Computed values

DFT (PBEsol) gives GeNi4Si3 [#146] (+0.5% biaxial strain in the (0001) plane) a cell volume per atom of 11.6 Å³ per atom. Experimentally, unstrained Pb3O4 (P42/mbc) has a volume of 18.20 Å³/atom (293 K, diffraction). PET-OMAD-S (machine-learned potential) gives Pb3O4 [P42/mbc] (+2% uniaxial strain along [100]) a cell volume per atom of 18.8 Å³ per atom. PBE+U predicts that Li3Mn2Na11O9 [#143] has a cell volume per atom of 13.9 Å³ per atom. DFT (PBEsol) gives Fe2LaO6Sr [#123] (spins ferromagnetic) a cell volume per atom of 11.0 Å³ per atom. rev-vdW-DF2 gives HfS2Se2Sn [#6] (at 4 GPa) a cell volume per atom of 22.5 Å³ per atom. DFT (PBE) gives Al3N4Y [#65] a cell volume per atom of 10.1 Å³ per atom. DFT (PBEsol) gives CPTiW [#187] (-0.5% uniaxial strain along [0001]) a cell volume per atom of 12.3 Å³ per atom. PET-OMat-S (machine-learned potential) gives Al7InN8 [#123] a cell volume per atom of 9.1 Å³ per atom. r2SCAN meta-GGA predicts that L12 AlFe3 [#221] has a cell volume per atom of 12.1 Å³ per atom. r2SCAN meta-GGA gives Cu12Sn3Sb [Pmm2] (-0.75% biaxial strain in the (001) plane) a cell volume per atom of 14.1 Å³ per atom. DFT (PBE) predicts that Co2Er2Mg3 [#62] has a cell volume per atom of 20.0 Å³ per atom. DFT (PBEsol) predicts that C3MoSi2 [#156] (+1% biaxial strain in the (0001) plane) has a cell volume per atom of 11.3 Å³ per atom.